## rutile TiO2 in P42/mnm
optB86b-vdW results
calculated bandgap: 1.78 eV
measured: band gap = 3.05 eV (rutile)

## WSSe in R3m, +0.75% biaxial strain in the (0001) plane
WC results
calculated bandgap: 0.77 eV
measured: WSSe (R3m): optical gap = 1.84 eV (film, 1 layer, photoluminescence band centre)

## delafossite silver indium oxide in R-3m, -3.6% biaxial strain in the (10-10) plane, other dimensions held
HSE06+D4 results
calculated bandgap: 1.90 eV
measured: unstrained AgInO2 (α, delafossite, R-3m): band gap = 1.9 eV

## CoPdGe2 in Pmn21, +3% uniaxial strain along [100], other dimensions held
DFT-PBE results
calculated bandgap: 0.00 eV

## tetrafluorosilane, two-dimensional structure
PBE0 results
calculated bandgap: 9.79 eV

## WSeTe in P-3m1
rev-vdW-DF2 results
calculated bandgap: 0.62 eV

## scandium tantalate in C2/c
HSE03 results
calculated bandgap: 5.13 eV

## CuGaAsBr in I212121, +3.38% shear strain between [100] and [010]
hybrid DFT (HSE06) results
calculated bandgap: 0.90 eV

## ordered Ge0.25Si0.75O2 in P3
PBE0@PBE results
calculated bandgap: 7.50 eV

## Ba2TiTaO6 in P4/mmm, -1% biaxial strain in the (100) plane
DFT-PBE results
calculated bandgap: 0.00 eV

## FeSi-type ruthenium monosilicide
revTPSS results
calculated bandgap: 0.26 eV
measured: band gap = 0.26 eV (electrical transport)

## ordered Ta0.5Nb0.5O2 in Cmmm
TPSS results
calculated bandgap: 0.00 eV

## SnBi in Cmce
DFT (r2SCAN) results
calculated bandgap: 0.00 eV

## Ag3Ga3Sn2 in Pmm2, at 0.5 GPa
DFT-PBE results
calculated bandgap: 0.00 eV

## ordered Cd0.75Zn0.25S in Pm
HSE06@PBE results
calculated bandgap: 2.23 eV

## L12 TaRh3 in Pm-3m
WC results
calculated bandgap: 0.00 eV

## Mg2ScNbO6 in P4/mmm
hybrid DFT (HSE06) results
calculated bandgap: 2.36 eV

## PbMgSSe in R3m
WC results
calculated bandgap: 1.07 eV

## ordered Mg0.5Zn0.5O in P3m1, at 5 GPa
DFT (LDA) results
calculated bandgap: 1.84 eV
measured: Mg0.5Zn0.5O (alloy): band gap = 4.5 eV (film)

## Si6GeSn5 in P3m1
DFT (LDA) results
calculated bandgap: 0.00 eV

## Al3BN4 in Cm
HSE06@PBE results
calculated bandgap: 5.15 eV

## B2PSb in P3m1
RPBE results
calculated bandgap: 0.51 eV

## zirconium nitride bromide in Pmmn
DFT (r2SCAN) results
calculated bandgap: 2.24 eV

## B1 aluminum nitride, at 1.5 GPa
DFT (r2SCAN) results
calculated bandgap: 5.58 eV
measured: AlN (P63mc) at ambient pressure: band gap = 6.1 eV (direct)